DFT results

crystal; space group; method; remark; result; measured
GaAgP2Se6; No. 61; r2SCAN+rVV10; -; E_form -0.3 eV per atom; -
Rh6MgGe3P; No. 187; DFT (r2SCAN); -; "nearest-neighbour bond length d(Rh–Ge) 2.43 angstrom; nearest-neighbour bond length d(Rh–P) 2.43 angstrom; nearest-neighbour bond length d(Mg–Ge) 3.01 angstrom"; -
Zn3Pd2Mg2; No. 12; DFT (r2SCAN); -; "unscreened Drude ħω_p 7.23 eV; lowest principal unscreened plasma frequency 6.52 eV; lowest bulk plasmon energy 11.43 eV; quasi-static Q_LSPR (−ε_1/ε_2) at 633 nm 1.9; solar absorptivity of the opaque material 21 %; fraction of daylight transmitted by a 10-nm-thick film 39 %"; -
RhTl2RbBr6; No. 14; r2SCAN+rVV10; -; "ΔE_hull 50 meV/atom; cohesive energy of the solid 3.00 eV per atom; density ρ 5.61 g/cc; formation energy per atom including spin-orbit coupling -0.935 eV per atom"; -
CuPS3; C2/m; r2SCAN+rVV10; -; "Drude plasma frequency 1.53 eV; r.m.s. Fermi speed 2.28 ×10⁵ m/s; product of resistivity and mean free path 50.5 ×10⁻¹⁶ Ω m²; minimum unscreened plasma frequency 0.90 eV; maximum plasma frequency 1.79 eV; product of bulk resistivity and mean free path (ρ_0λ) along the optimal axis 37.9 ×10⁻¹⁶ Ω m²"; -
Ra2MnPuO6; Fmmm; r2SCAN+U; -; E_form -2.9 eV per atom; -
Co2YLa; No. 26; DFT (r2SCAN); -; "La 5d electron count per atom (filled states) 2.4; lanthanum 5d band centre (filled states only, Fermi level at zero) -1.79 eV; La 4f electron count per atom (filled states) 0.2; lanthanum 4f band centre (filled states only, Fermi level at zero) -1.36 eV; Y 4d electron count per atom (filled states) 2.0; yttrium 4d band centre (filled states only, Fermi level at zero) -1.79 eV"; -
Li3TaO4; C2/m; hybrid DFT (HSE06); -; computed energy gap 4.2 eV; Li3TaO4 (alloy, Fm-3m): band gap = 4.65 eV
LaVON; P4/nmm; DFT (r2SCAN); -; "La 5d electron count per atom (filled states) 1.4; lanthanum 5d band centre (filled states only, Fermi level at zero) -4.77 eV; La 4f electron count per atom (filled states) 0.2; lanthanum 4f band centre (filled states only, Fermi level at zero) -4.05 eV; V 3d electron count per atom (filled states) 3.6; vanadium 3d band centre (filled states only, Fermi level at zero) -2.60 eV"; -
Ba3AlS5; I4/mcm; r2SCAN+rVV10; -; "Drude plasma frequency 1.12 eV; r.m.s. Fermi speed 1.30 ×10⁵ m/s; product of resistivity and mean free path 54.7 ×10⁻¹⁶ Ω m²; minimum unscreened plasma frequency 1.11 eV; maximum plasma frequency 1.13 eV; product of bulk resistivity and mean free path (ρ_0λ) along the optimal axis 53.5 ×10⁻¹⁶ Ω m²"; -
Sr4PCl5; No. 71; r2SCAN+rVV10; -; "hole effective mass along the a axis 0.48 m_e; m_h* along b 3.6 m_e; m_h* (∥ c) 39 m_e"; -
Y4AsTeSe2; No. 10; r2SCAN+rVV10; -; "nearest-neighbour bond length d(Y–Se) 2.82 angstrom; nearest-neighbour bond length d(Y–As) 2.85 angstrom; nearest-neighbour bond length d(Y–Te) 3.04 angstrom"; -
Ga4Rh2CoLa; No. 166; DFT (r2SCAN); metallic, and in good metals electrons carry most of the heat; "K/μ 2.11; longitudinal acoustic velocity 4.71 km s⁻¹; speed of sound (transverse waves) 2.53 km s⁻¹; Debye sound velocity v_D 2.83 km s⁻¹; Θ_D 328 K; minimum lattice thermal conductivity 0.83 W/mK"; -
Cd3AcP3; No. 194; DFT (r2SCAN); -; r2SCAN-calculated gap in the absence of spin-orbit effects 0.85 eV; -
Ga2MnNa2O6; No. 12; r2SCAN+U shifted to the HSE06 gap; -; "long-wavelength index of refraction 1.94; optical dielectric constant 3.78; n(589 nm) 2.00; birefringence in the long-wavelength limit 0.191; birefringence at 589 nm 0.220; V_d 22"; -
La3BeAlS7; P63; DFT (r2SCAN); -; "La 5d electron count per atom (filled states) 1.7; La 4f electron count per atom (filled states) 0.2; VBM-referenced center of mass of the occupied La 4f partial DOS -1.37 eV; Al 3p electron count per atom (filled states) 1.7; S 3p electron count per atom (filled states) 4.7; VBM-referenced center of mass of the occupied S 3p partial DOS -2.03 eV"; -
strontium bromide; No. 62; r2SCAN+rVV10; -; bulk modulus B 23 GPa; -
TaFeMn2O6; No. 146; r2SCAN+U; -; E_form -2.4 eV per atom; -
UAc2O6; No. 71; DFT (r2SCAN); -; "mean Bader charge on actinium atoms 2.29 e; mean Bader charge on uranium atoms 2.97 e; mean Bader charge on oxygen atoms -1.26 e"; -
AlAuPd; No. 63; DFT (r2SCAN); -; "L* value 85; CIELAB red-green coordinate a* 5; b* (CIELAB color) 28; C*_ab 29"; -
MgAu3Zn2; P4/mmm; DFT (r2SCAN); -; DOS(E_F) 0.23 per eV per atom; -
Ca2AsN3; No. 64; DFT (r2SCAN); -; "effective mass of electrons along the crystallographic b axis 0.56 m_e; electron effective mass m_e* along the c direction 0.92 m_e; m_e*[100] 1.1 m_e"; -
MgZrNi; Cmcm; DFT (r2SCAN); -; "width of the photon-energy range with hyperbolic dispersion 0.00 eV; mean interband ε″ (800–2500 nm) 38"; -
Nb3SeBr4Cl3; No. 156; r2SCAN+rVV10; -; "electron DOS mass m_de 6.0 m_e; effective DOS N_c (T = 300 K) 3.7e+20 cm⁻³; splitting between the lowest and second-lowest conduction bands 0.67 eV; hole mass 8.4 m_e; hole DOS mass m_dh 12 m_e; effective DOS N_v (T = 300 K) 1e+21 cm⁻³"; -